[vdW-DF2] AlB2-type HoB2: E_f = -0.49 eV/atom
[PBE+D3] cubic Y2O3 in Ia-3, No. 206: C33 = 213 GPa, C44 = 70.8 GPa, C66 = 70.8 GPa [expt.: C44 74.6 GPa (single crystal, 295 K, Brillouin spectroscopy)]
[B3LYP] brucite (Mg(OH)2): isotropic shear modulus = 29.2 GPa, isotropic Young's modulus = 68.6 GPa, effective isotropic Poisson ratio = 0.176, C11 = 154 GPa, C12 = 43.3 GPa, C13 = 5.5 GPa [expt.: shear modulus 35.8 GPa (Brillouin elastic constants), C11 156.7 GPa (brucite, trigonal, single crystal, 300 K, Brillouin scattering), C12 44.4 GPa (brucite (CdI2-type, trigonal), single crystal, 300 K, Brillouin spectroscopy), C13 12 GPa (brucite, trigonal, single crystal, 300 K, Brillouin scattering)]
[DFT (r2SCAN)] ZnAl2O4 spinel in Fd-3m, No. 227: C33 = 306 GPa, C44 = 149 GPa, C66 = 149 GPa [expt.: C44 139 GPa (spinel, single crystal, 298 K, Brillouin scattering)]
[PBE+D3] NaClO3 in P213: C33 = 54.9 GPa, C44 = 12.3 GPa, C66 = 12.3 GPa [expt.: C44 11.7 GPa (at 298 K, by ultrasonic pulse superposition, on a single crystal)]
[r2SCAN+D4] CaB6 in Pm-3m: lattice constant a = 4.125 Å [expt.: a = 4.15 Å (CaB6 type (D21))]
[DFT-PBE] cotunnite-type SnCl2 in Pnma: lattice constant a = 8.131 Å, cell length b = 4.297 Å, lattice parameter c = 10.617 Å [expt.: a = 7.793, b = 4.43, c = 9.207 Å (diffraction, on the paper's own axes)]
[OFR2] CoPt3 in Pm-3m, No. 221: K_0 = 252 GPa
[RPBE] rock-salt EuSe in Fm-3m: E_f = -1.96 eV/atom [expt.: formation enthalpy -392.4 kJ/mol (rock-salt, 298 K)]
[HSEsol] B2 TiCo in Pm-3m: net spin moment = 0.45 Bohr magnetons per atom
[r2SCAN0] AlB2-type CrB2: E_f = -0.23 eV/atom [expt.: formation enthalpy -31 kcal/mol (C32, hexagonal)]
[rVV10] skutterudite IrSb3: volume = 26.8 Å³ per atom [expt.: volume 24.76 Å³/atom (diffraction)]
[vdW-DF2] Ca4Al6WO16 in I-43m, No. 217: isotropic shear modulus = 34.6 GPa, isotropic Young's modulus = 90.8 GPa, effective isotropic Poisson ratio = 0.313, C11 = 106 GPa, C12 = 68.0 GPa, C13 = 68.0 GPa
[PET-OMATPES (a learned potential that was trained on r2SCAN), at its own relaxed structure and not DFT's] C14 TiMn2: volume = 14.4 Å³ per atom [expt.: volume 13.38 Å³/atom (diffraction)]
[RPBE] perovskite KCuF3 in I4/mcm, No. 140: volume = 15.9 Å³ per atom [expt.: volume 13.48 Å³/atom (diffraction)]
[optB86b-vdW] hcp Sc in P6_3/mmc, No. 194: C33 = 106 GPa, C44 = 31.5 GPa, C66 = 33.2 GPa [expt.: C33 105.1 GPa (α, close-packed hexagonal, single crystal, 300 K), C44 27.7 GPa (single crystal), C66 29.8 GPa (hcp, 300 K)]
[RPBE] NbN in Fm-3m, No. 225: isotropic shear modulus = 122 GPa, isotropic Young's modulus = 322 GPa, effective isotropic Poisson ratio = 0.318, C11 = 632 GPa, C12 = 126 GPa, C13 = 126 GPa [expt.: shear modulus 165 GPa (Voigt average of elastic constants measured by neutron scattering), Young's modulus 400 GPa (sound velocity), Poisson's ratio 0.26 (sound velocity), C11 608 GPa (295 K, neutron scattering), C12 134 GPa (295 K, neutron scattering)]
[CAM-B3LYP] Cs2Sb in Pnma, No. 62, on the r2SCAN+rVV10 structure: calculated smallest direct gap = 3.31 eV
[PET-OMat (a learned potential that was trained on PBE), at its own relaxed structure and not DFT's] GdC2 in I4/mmm: E_f = -0.21 eV/atom [expt.: formation enthalpy -101.2 kJ/mol (298 K, solid-state galvanic cell)]
[r2SCAN+rVV10] tetragonal Nb5Ge3: cohesion energy = 6.32 eV/atom
[DFT-PBE] L12 YPd3 in Pm-3m, No. 221: lattice constant a = 4.128 Å [expt.: a = 4.069 Å]
[revPBE] corundum-type Ti2O3: net spin moment = 0.00 Bohr magnetons per atom
[HSE06+D3] orthorhombic LaFeO3 in Pnma, No. 62: E_f = -2.81 eV/atom [expt.: formation enthalpy -1351 kJ/mol (compiled experimental thermochemistry)]
[optB88-vdW] cubic Na2MoO4: volume = 13.5 Å³ per atom [expt.: volume 13.50 Å³/atom (298 K, diffraction)]
[r2SCAN0] K3Nb2AsSe11 in Cc, No. 9: calculated bandgap energy = 2.88 eV
[B3LYP] Li2O in Fm-3m, No. 225: calculated bandgap energy = 7.22 eV [expt.: band gap 8.0 eV]
[HSEsol] CdSb in Pbca: K_0 = 51 GPa
[rev-vdW-DF2] FeOCl in Pmmn, No. 59: C33 = 31.0 GPa, C44 = 11.7 GPa, C66 = 46.3 GPa
[r2SCAN+rVV10] NaOsO3 in Pnma: volume = 10.7 Å³ per atom
[r2SCAN+D4] FeGe2 in I4/mcm, No. 140: E_f = 0.07 eV/atom
[PET-MAD, harmonic, on a structure that the potential relaxed and DFT didn't] YAG (Y3Al5O12) in Ia-3d, No. 230 (remark: without LO-TO splitting): top zone-centre optical mode = 852 1/cm [expt.: highest zone-centre phonon 857 cm⁻¹ (garnet, powder, 300 K, Raman spectroscopy)]
[AM05] skutterudite RhAs3: C33 = 245 GPa, C44 = 74.8 GPa, C66 = 74.8 GPa